Computed values

DFT-HSE06 predicts that ordered K1.5Li0.5O (Pn-3m) has a ΔEf of -0.97 eV atom⁻¹.
DFT-r2SCAN predicts that orthorhombic copper germanide (-0.75% biaxial strain parallel to (001)) has a unit cell dimension a of 4.147 Å, a length of lattice vector b of 5.202 Å, a c-axis length of 4.563 Å, a crystallographic density Dx of 8.883 g/cc, a mean nearest-neighbour distance of 2.558 Å and a minimum first-shell coordination distance d_min of Ge of 2.554 Å. Experiment gives Cu3Ge (Pmmn) a = 4.2 Å (on the paper's own axes).
DFT-HSE06 predicts that Cd2Pb2SeTe3 (R3m) (using the Cd2Hg2SeTe3 cell parameters) has a theoretical electronic band gap of 1.13 eV.
DFT-HSE06 gives VGa (Cmcm) (+1.5% (001) biaxial strain, out-of-plane dimension fixed) (remark: without LO-TO splitting) a highest optical phonon frequency at Γ of 314 cm⁻¹.
DFT-PBEsol predicts that ZrAg5 (P-62m) (remark: without LO-TO splitting) has a highest optical phonon frequency at Γ of 185 cm⁻¹.
PET-OMAD-S (machine-learned potential) predicts that CsCl-type iron monosilicide has a compression modulus of 240 GPa. In the lab, it shows a bulk modulus of 225 GPa (powder, experimental equation of state to 67 GPa).
DFT-HSE06 gives ordered NbGa0.5Al1.5 (R-3m) (under 6 GPa pressure) a density of states N(E) averaged over approximately EF ± 0.2 eV of 0.474 states/eV per atom.
rev-vdW-DF2 predicts that Ti2NbAl5 (Pmm2) has a volume of 16.0 A^3/atom.
DFT-PBEsol predicts that CaAg2S2 (P-3m1) has a Debye characteristic temperature from elastic data of 292.6 K.
DFT-HSE06 gives InAl3Sb2As2 (Amm2) a frequency of the lowest Γ-point optical mode (negative values denote imaginary frequencies) of 43.56 cm⁻¹.
vdW-DF-cx predicts that LaHf2Ni (P4/mmm) has a density of states N(E) averaged over approximately EF ± 0.2 eV of 1.204 states/eV per atom.
DFT-HSE06 predicts that Be2Mg2STe3 (Pmm2) (remark: without LO-TO splitting) has a highest optical phonon frequency at Γ of 509 cm⁻¹.